With r2SCAN, we obtain for LuZr2N (space group P-3m1) a largest atomic moment of 0.06 μB, a magnetisation of 0.00 T, a size of the spin polarisation at Fermi level of 0.00 % and a lead of parallel spins over the best other order of -32.2 meV per magnetic atom.
Calculations on Si2PS4 (space group I-4) with HSE06 yield a formation energy of -0.62 eV/atom.
With r2SCAN, we obtain for BaOs2B2 (space group I4/mmm) a formation energy of -0.26 eV/atom.
With r2SCAN+rVV10, against HSE06's band edges, we obtain for interstitial H in In6Al6SbAs11 (space group P2221) a formation energy of interstitial H⁺ at the valence-band top of 1.27 eV.
With HSE06, we obtain for zincblende AlP a complexity factor of the holes in HSE06 of 3.5, a hole mass in HSE06, in the lightest direction of 0.68 mₑ, a hole mass in HSE06, in the heaviest direction of 0.68 mₑ, a least vertical distance from the holes' band to the next, near its edge, in HSE06 of 0.00 eV, an assured complexity factor of the holes in HSE06 of 3.5 and an assured density-of-states mass of the holes in HSE06 of 1.58 mₑ.
Calculations on Ti10Si5Te2 (space group Ccce) with r2SCAN yield a shear modulus of 78 GPa and a Young's modulus of 194 GPa.
Calculations on Zn2InNbN4 (space group Pmn21) with HSE06 yield a calculated least direct gap of 3.37 eV and a calculated band gap with spin-orbit coupling of 3.15 eV.
Calculations on wurtzite BP (space group P63mc) with HSE06 yield a calculated least direct gap of 3.62 eV, a density of 3.00 g/cm³ and an energy above competing phases of 13 meV/atom. Experimentally, BP (F-43m) has a smallest direct gap of 4.25 eV (film, photo- and electroreflectance) and a density of 2.9 g/cm³.
Calculations on a B dopant on a C site (B_{C}) in Be2C (space group Fm-3m) with the study of a defect (r2SCAN, against HSE06's band edges) yield a defect's formation energy in mid-gap, under the growth that favours it of 0.67 eV.
Calculations on LiMgInTeO6 (space group Pna21) with r2SCAN+rVV10 yield a volume of 11.4 Å³/atom.
With r2SCAN+rVV10, we obtain for Ag3InF6 (space group P-31c) a calculated band gap of 1.15 eV.
With RPBE, we obtain for ScCuSb (space group P3m1) (compare: mixture) a volume in RPBE of 20.31 Å³ per atom and a formation energy in RPBE of -0.561 eV per atom.